First-principles data

At the PBE level, InGaSb2 (P3m1) (remark: doubtful) shows an elastic constant C44 of 18.59 GPa, a Poisson's ratio (Hill average) of 0.261, a Vickers hardness (empirical estimate) of 3.382 GPa, a longitudinal speed of sound in a polycrystal of 3.621 km/s, a transverse speed of sound in a polycrystal of 2.061 km/s and an elastic Debye temperature of 211.1 K.
According to PET-OMat-S (machine-learned potential), ZnLa4HgSe8 (I-4) (+2% (001) biaxial strain) has an energy relative to the unstrained cell of 4.797 meV/atom and a mean in-plane stress, positive in tension of 1.197 GPa.
According to PET-OMat-S (machine-learned potential), CuCo6Ni5 (P3m1) has a shear modulus (Hill average) of 87.71 GPa, a Young's modulus (Hill average) of 224.7 GPa, an elastic constant C11 of 305.0 GPa, an elastic constant C12 of 118.5 GPa, an elastic constant C13 of 87.73 GPa and an elastic constant C33 of 338.4 GPa.
When TiAlCu2 (Fm-3m) is measured, the volume is 13.66 Å³/atom (diffraction). At the EAM (force field) level, TiAlCu2 (P4mm) (remark: doubtful: it relaxed to a cell whose proportions differ from the given one's by over 8%) shows a volume of 15 Å³/atom.
In the lab, Mg0.5Zn0.5O (alloy) shows a band gap of 4.5 eV (film). At the rSCAN level, MgZnO2 (P3m1) shows a calculated band gap of 2.0 eV.
At the rev-vdW-DF2 level, HfPtSe4 (P2/m) (+1.5% biaxial strain in the (100) plane) shows an energy relative to the unstrained cell of 3.781 meV/atom and a mean in-plane stress, positive in tension of 1.675 GPa.
At the PBE+D3(BJ) level, HfSSe (P2_1/m) ([001] axis strained uniaxially by -0.8%) shows a lowest optical phonon at the zone centre (negative if imaginary) of 59.65 cm⁻¹.
At the PW91 level, InC (P6_3/mmc) shows a lowest optical phonon at the zone centre (negative if imaginary) of 63.95 cm⁻¹.
At the PET-OMat-S (machine-learned potential) level, HfTiNbVN4 (P2/m) shows a bulk modulus of 257 GPa.
According to PBE, Li2TaNbO6 (R3) ([0001] axis strained uniaxially by +1%) has a hole mass (harmonic mean over directions) of 1.868 m_e, an energy relative to the unstrained cell of 0.621 meV/atom and a uniaxial stress, positive in tension of 1.867 GPa.
In experiments on MoN (P63mc), the volume is 10.01 Å³/atom (diffraction). According to r²SCAN, molybdenum mononitride (P6_3/mmc) has a volume of 10 Å³/atom.
Experimentally, SrRuO3 (orthorhombic, Pnma) has a density of 6.484 g/cm³. At the PBE level, cubic perovskite monostrontium ruthenate shows a density of 6.297 g/cm³, a mean distance to the nearest neighbour of 2.148 Å, a lattice constant a of 3.967 Å and a shortest distance from Ru to another atom of 1.983 Å.
At the MACE-MPA-0 (machine-learned potential) level, HfTaNi6 (P-6m2) (-1% biaxial strain in the (11-20) plane) shows a volume of 12 Å³/atom.
At the PET-OMat-S (machine-learned potential) level, Cu2CdSnO4 (P-3m1) (+2.4% (0001) biaxial strain) shows a volume of 16 Å³/atom.
At the PBE level, orthorhombic ZnSiN2 (Pna21) (-0.75% uniaxial strain along [100]) shows a hole mass (harmonic mean over directions) of 1.202 m_e.
Experiment gives Se (P3121) a smallest direct gap of 1.95 eV (at an unstated temperature). At the RPBE level, trigonal elemental selenium (P3_121) shows a calculated smallest direct gap of 1.281 eV.